Within r²SCAN+SOC, Pd₅Y₂SiGe (No. 99) is found to have an E_form of -0.93 eV/atom. Within rev-vdW-DF2, MoW₂Ge₂Si₄ (No. 107) (remark: doubtful: it includes the strain energy of another functional's geometry) is found to have an E_form of -0.12 eV/atom. Within rev-vdW-DF2, orthorhombic antimony selenide (No. 62) is found to have an E_form of -0.27 eV/atom. In the lab, it shows a formation enthalpy of -127 kJ/mol, or -0.263 eV/atom (orthorhombic). Ni₈Rh₄W₃Nb (No. 139) was studied in MACE-MPA-0 (machine-learned potential), where its E_form equals -0.13 eV/atom. TaZrHfTe₄Se₂ (No. 8) was studied in DFT-LDA (remark: doubtful: it includes the strain energy of another functional's geometry), where its E_form equals -0.81 eV/atom. Au₃Ag₃La₂Ca (No. 189) was studied in DFT (PBEsol), where its E_form equals -0.51 eV/atom. In3P2Sb (Cm) was studied in MS-PBEl (remark: doubtful: it includes the strain energy of another functional's geometry), where its E_form equals -0.13 eV/atom. Au5Zn2Ga2 (C2/m) was studied in r2SCAN meta-GGA (remark: doubtful: it includes the strain energy of another functional's geometry), where its E_form equals -0.15 eV/atom. Within DFT-LDA, ZnMgSi₂As₄ (No. 40) (remark: doubtful: it includes the strain energy of another functional's geometry) is found to have an E_form of -0.13 eV/atom. Within DFT (PBEsol), Mo₅WTa₂N₈ (No. 156) is found to have an E_form of -0.69 eV/atom. SnHf₄C₂Se (No. 187) was studied in DFT (PBEsol), where its E_form equals -1.05 eV/atom. Cu₂Pt (No. 164) was studied in PET-OMat-S (machine-learned potential), where its E_form equals -0.10 eV/atom. Within HSE06 hybrid DFT, kagome-staircase nickel orthovanadate (remark: doubtful: it includes the strain energy of another functional's geometry) is found to have an E_form of -2.07 eV/atom. Be₂MgN₂ (No. 164) was studied in HSE06 hybrid DFT, where its E_form equals -1.13 eV/atom. Within optPBE-vdW, Zr4Zn3Al (P4/mmm) (remark: doubtful: it includes the strain energy of another functional's geometry) is found to have an E_form of -0.31 eV/atom. palladium trifluoride (No. 150) was studied in r²SCAN-L (remark: doubtful: it includes the strain energy of another functional's geometry), where its E_form equals -1.34 eV/atom. In experiments on PdF3 (R-3), the formation enthalpy is -482 kJ/mol.